First-principles data

tin sesquioxide (Sn2O3) [Pmn21] by DFT-LDA (remark: without LO-TO splitting) → highest zone-center phonon frequency 733 cm-1
RbSrBeF5 [P3m1] by r2SCAN meta-GGA (remark: without LO-TO splitting) → highest zone-center phonon frequency 911 cm-1
monoclinic nickel diphosphide by r2SCAN meta-GGA (remark: without LO-TO splitting) → highest zone-center phonon frequency 470 cm-1
KAlTe2 [C2/c] by r2SCAN+rVV10 (remark: without LO-TO splitting) → highest zone-center phonon frequency 357 cm-1
K2AgAuTe2 [P2/m] by r2SCAN+rVV10 (remark: without LO-TO splitting) → highest zone-center phonon frequency 217 cm-1
LiTlTe2 [I-42d] by r2SCAN+rVV10 (remark: without LO-TO splitting) → highest zone-center phonon frequency 338 cm-1
NaLiI2 [Pmn21] by r2SCAN meta-GGA (remark: without LO-TO splitting) → highest zone-center phonon frequency 277 cm-1
LaBr3(ClO2)2 [P-1] by r2SCAN+rVV10 (remark: without LO-TO splitting) → highest zone-center phonon frequency 820 cm-1
Na3H(OH)2 [C2] by r2SCAN meta-GGA (remark: without LO-TO splitting) → highest zone-center phonon frequency 3673 cm-1
β-zinc molybdate by r2SCAN+D4 (remark: without LO-TO splitting) → highest zone-center phonon frequency 884 cm-1; vs experiment: highest zone-centre phonon = 878 cm⁻¹ (powder, FT-Raman)
PdAsP [Cc] by r2SCAN+rVV10 (remark: without LO-TO splitting) → highest zone-center phonon frequency 399 cm-1
Na2CuSbBr6 [R3] by r2SCAN+rVV10 (remark: without LO-TO splitting) → highest zone-center phonon frequency 198 cm-1
CdReCO6 [P-1] by r2SCAN meta-GGA (remark: without LO-TO splitting) → highest zone-center phonon frequency 1642 cm-1
LiAl(CN2)2 [C2/m] by HSE06 hybrid DFT (remark: without LO-TO splitting) → highest zone-center phonon frequency 2193 cm-1
Cu2SiSe3 [Cc] by r2SCAN+rVV10 (remark: without LO-TO splitting) → highest zone-center phonon frequency 434 cm-1
niobium tetrachloride (NbCl4) [C2/m] by r2SCAN+rVV10 (remark: without LO-TO splitting) → highest zone-center phonon frequency 392 cm-1
Be2SiSe4 [I-4] by r2SCAN meta-GGA (remark: without LO-TO splitting) → highest zone-center phonon frequency 550 cm-1
BaPtS2 [P4/mbm] by r2SCAN+rVV10 (remark: without LO-TO splitting) → highest zone-center phonon frequency 344 cm-1
Sc3AsO6 [P-3] by r2SCAN+D4 (remark: without LO-TO splitting) → highest zone-center phonon frequency 785 cm-1
SrGa2ThO6 [R3] by r2SCAN meta-GGA (remark: without LO-TO splitting) → highest zone-center phonon frequency 725 cm-1
Ba2LaBiO6 [C2/m] by HSE06 hybrid DFT (remark: without LO-TO splitting) → highest zone-center phonon frequency 666 cm-1
alpha-tellurium dioxide by r2SCAN+rVV10 (remark: without LO-TO splitting) → highest zone-center phonon frequency 775 cm-1; vs experiment: highest zone-centre phonon = 786 cm⁻¹ (at 85 K, by Raman scattering, on a single crystal)
KLi2YF6 [Fm-3m] by HSE06 hybrid DFT (remark: without LO-TO splitting) → highest zone-center phonon frequency 547 cm-1
BiRhSe [P213] by r2SCAN+rVV10 (remark: without LO-TO splitting) → highest zone-center phonon frequency 226 cm-1
tin(II) chloride fluoride (SnClF) [Pnma] by r2SCAN+rVV10 (remark: without LO-TO splitting) → highest zone-center phonon frequency 359 cm-1
Na2GeBr4 [Fmm2] by r2SCAN+rVV10 (remark: without LO-TO splitting) → highest zone-center phonon frequency 182 cm-1
NaBiO2 [C2/c] by r2SCAN meta-GGA (remark: without LO-TO splitting) → highest zone-center phonon frequency 494 cm-1
IrSbTe [P213] by r2SCAN meta-GGA (remark: without LO-TO splitting) → highest zone-center phonon frequency 207 cm-1
NaY3SiS7 [P63] by r2SCAN+rVV10 (remark: without LO-TO splitting) → highest zone-center phonon frequency 557 cm-1
Li2GeTe2 [P-3m1] by r2SCAN+rVV10 (remark: without LO-TO splitting) → highest zone-center phonon frequency 314 cm-1
lithium hexafluoroaluminate (Li3AlF6) [R-3c] by r2SCAN+rVV10 (remark: without LO-TO splitting) → highest zone-center phonon frequency 636 cm-1
La2InGaO6 [P21/c] by r2SCAN meta-GGA (remark: without LO-TO splitting) → highest zone-center phonon frequency 651 cm-1